Simulation summary

* L10 CoPt in P4/mmm, (110) surface, 7.5 Å film: DFT-PBEsol avg. NN distance rNN 2.539 Å, height difference between the highest and lowest nuclei in the film 5.614 Å, shortest interatomic distance d_min 2.521 Å
* geikielite (MgTiO3), Nb_{Ti} center, 25% Nb doping: r2SCAN+rVV10 total magnetization of the cell 1 Bohr magnetons, largest local magnetic moment (spin contribution) 0.422 Bohr magnetons
* Al1 As1 B2 P2 in No. 156: DFT-r2SCAN density of states N(E) averaged over approximately EF ± 0.2 eV 0.203 states/eV per atom
* CsCl-type RuSi (110) surface in No. 221, 4.2-Å-thick slab: DFT (LDA) (remark: doubtful) density of states N(E) averaged over approximately EF ± 0.2 eV 0.813 states/eV per atom
* Au1 Mn2 Ni1 Sb2 (11-20) surface in No. 160, 8.6-Å-thick slab: DFT-PBE (remark: doubtful: it includes the strain energy of another functional's geometry) γ_surf 0.9 J/m²
* Sc2O3 in C2/m, (100) surface, 22.5 Å film: DFT-PBEsol ionization potential (IP) 6.5 eV
* Al1 O6 Pb2 Ta1 in No. 123, Cl_{O} center (next to 1 Al and 1 Ta), site fraction 1/18: r2SCAN+rVV10 (remark: doubtful: it includes the strain energy of another functional's geometry) substitution energy 4.7 eV
* Al1 Fe4 Ge1 O8 in No. 216: DFT (LDA) density of states N(E) averaged over approximately EF ± 0.4 eV 0.431 states/eV per atom, degree of spin polarisation around EF -89.23 %, largest local magnetic moment (spin contribution) 3.481 Bohr magnetons
* Ga3 Pt2 in No. 164: DFT-PBEsol lattice parameter a 4.251 Å, unit-cell edge length c 5.223 Å [lab value: a = 4.22, c = 5.17 Å (D5_13)]
* Hg1 Na2 Sn1 (110) surface in No. 216, 7.6-Å-thick slab: DFT-PBE (remark: doubtful: it includes the strain energy of another functional's geometry) γ_surf 0.3 J/m²
* rock-salt InSe in No. 225, Sb_{In} center, site fraction 1/16: DFT-PBE density of states N(E) averaged over approximately EF ± 0.4 eV 0.452 states/eV per atom
* As4 Ga1 In3 in No. 215, Pb_{Ga} center, site fraction 1/4: DFT-PBE (remark: doubtful) substitution energy 1.1 eV
* As1 Ca3 Hg3 P2 in No. 189: PET-MAD-S 1.6 (machine-learned potential) volume per atom 23 A^3/atom
* S1 Se1 W1 in No. 12, 2D slab, number of layers: 1: PBE+D3(BJ) computed Eg (direct) 1.690 eV [lab value: S1 Se1 W1 (alloy, P63/mmc): optical gap = 1.77 eV (1 layer, micro-photoluminescence peak)]
* Hf1 Sr1 Te6 in No. 38, 2D slab, number of layers: 1: SevenNet-0 (machine-learned potential) (remark: doubtful: it includes the strain energy of another functional's geometry) enthalpy of formation -0.7 eV per atom
* fcc Ag (110) surface, 10.0-Å-thick slab: SCC-DFTB (tight binding) D(EF) 0.291 states/eV per atom
* O3 Y2, film, in (100) orientation,, thickness of about 11 Å, with substitution of the outermost O by Se: DFT-r2SCAN ionization potential (IP) 4.9 eV
* scheelite-type SrMoO4 in I41/a, neutral O interstitial, 24-atom cell, from the pure elements: DFT-PBE formation energy 1.4 eV
* rock-salt ZnO in Fm-3m, (110) surface, 13.8 Å film: BLYP electron affinity (EA) 5.0 eV [lab value: ZnO (P63mc): electron affinity = 4.35 eV (approximate)]
* In1 N4 Sc3 in No. 139, Pb_{In} center, site fraction 1/4: DFT-PBEsol substitution energy 2.3 eV
* Ni1 Pt1 (11-20) surface in No. 166, 5.4-Å-thick slab: PET-OMat-S (machine-learned potential) γ_surf 2.2 J/m²
* Ag1 Bi1 Br5 Cs2 I1 in No. 107: DFT-PBEsol effective mass of electrons 0.26 m₀
* anatase-type ZrO2, Hf_{Zr} center, site fraction 1/18: DFT-r2SCAN lattice parameter a 4.012 Å, unit-cell edge length c 10.69 Å, average distance from the dopant site to its 6 nearest neighbors 2.086 Å, lattice volume change on a per-atom basis -0.135 %
* Mg1 O3 Zn2 in No. 156, F_{O} center (next to 3 Mg and 1 Zn), site fraction 1/12: DFT-r2SCAN lattice parameter a 3.256 Å, unit-cell edge length c 7.950 Å, average distance from the dopant site to its 4 nearest neighbors 2.156 Å, lattice volume change on a per-atom basis 2.745 %